DFT results

Formula  Space group  System  experimental value  Functional  Remark  Formation energy [eV per atom]
monoclinic Nb₂Zr₂B₃  #12  -  -  PET-OMat-S (machine-learned potential)  -  -0.4
trigonal MoCs₂F₆  #164  -  -  DFT-PBEsol  -  -2.7
trigonal ZrW₂S₅Te  #156  -  -  DFT-r2SCAN  doubtful: it includes the strain energy of another functional's geometry  -0.9
orthorhombic SnCo₃Y₃  #63  -  -  AM05  doubtful: it includes the strain energy of another functional's geometry  -0.3
Ni2S3  R-3  -  -  DFT-r2SCAN  -  -0.4
hexagonal Co₃Mn₂Si  #194  -  -  SOGGA  -  -0.2
trigonal Al₂NbHf₅C₄  #156  -  -  PET-OMAD-S (machine-learned potential)  -  -0.8
CoNiAgAl3  I4/mmm  I4/mmm order with 100% unlike pairs  -  SCAN  doubtful: it includes the strain energy of another functional's geometry  -0.5
monoclinic GaIn₂KI₄  #10  -  -  DFT-PBEsol  -  -0.8
tetragonal Pt₄Si  #129  -  -  GAM  doubtful: it includes the strain energy of another functional's geometry  -0.5
tetragonal Ag₃PtSc₄  #123  -  -  DFT-r2SCAN  -  -0.6
NbB3  R-3m  -  -  DFT-r2SCAN  -  -0.5
KHgF3  Pm-3m  -  -  RPA@r2SCAN  -  -2.0
rhombohedral TaHfVS₆  #148  R-3 configuration, 0% heteroatomic pairs  -  rev-vdW-DF2  -  -1.3
tetragonal B₄P₃Bi  #121  -  -  SOGGA11  -  -0.1
hexagonal NiPdFe  #187  -  -  DFT-r2SCAN  -  0.0
rhombohedral Ga₂Ca  #166  -  Ga2Ca (P63/mmc): formation enthalpy = -116 kJ/mol (give or take 0.05, at 298 K, by liquid-gallium solution calorimetry)  SCAN  doubtful: it includes the strain energy of another functional's geometry  -0.2
pseudocubic cadmium indium selenide  -  -  -  DFT-r2SCAN  -  -0.7
TaMo2W3Al2  C2  -  -  DFT-PBEsol  -  -0.2
tetragonal InZn₂Sb₂  #139  -  -  DFT (LDA)  doubtful: it includes the strain energy of another functional's geometry  0.1
trigonal In₃Pd₂  #164  -  formation enthalpy = -0.5908 eV/atom (300 K, high-temperature direct drop calorimetry)  BEEF-vdW  -  -0.4
trigonal SiSb₄Te₇  #164  -  -  r2SCAN+rVV10  -  -0.1
orthorhombic NiGeF₄  #31  -  -  DFT (LDA)  doubtful: it includes the strain energy of another functional's geometry  -1.9
rhombohedral CuLi₃Br₆  #146  -  -  DFT-PBEsol  -  -1.1
WSn3S5Se3  Cm  -  -  mBEEF  doubtful: it includes the strain energy of another functional's geometry  -0.3
tetragonal GaFeSc₂C  #123  -  -  DFT-r2SCAN  -  -0.5
tetragonal AgGeSeF  #129  -  -  DFT-HSE06  doubtful: it includes the strain energy of another functional's geometry  -0.7
trigonal CuSrO₆I  #162  -  -  MACE-MPA-0 (machine-learned potential)  -  -0.9
tetragonal RbF₅  #141  -  -  DFT (LDA)  doubtful: it includes the strain energy of another functional's geometry  -1.1
Pt3Ni2CuAl6  Cmmm  -  -  LAK  doubtful: it includes the strain energy of another functional's geometry  -0.7
tetragonal Al₃Au₄La  #123  -  -  r2SCAN+D3(BJ)-ATM+SOC  doubtful: it includes the strain energy of another functional's geometry  -0.6
hexagonal Al₃Co₂RhHf₃  #189  -  -  r2SCAN+rVV10  -  -0.6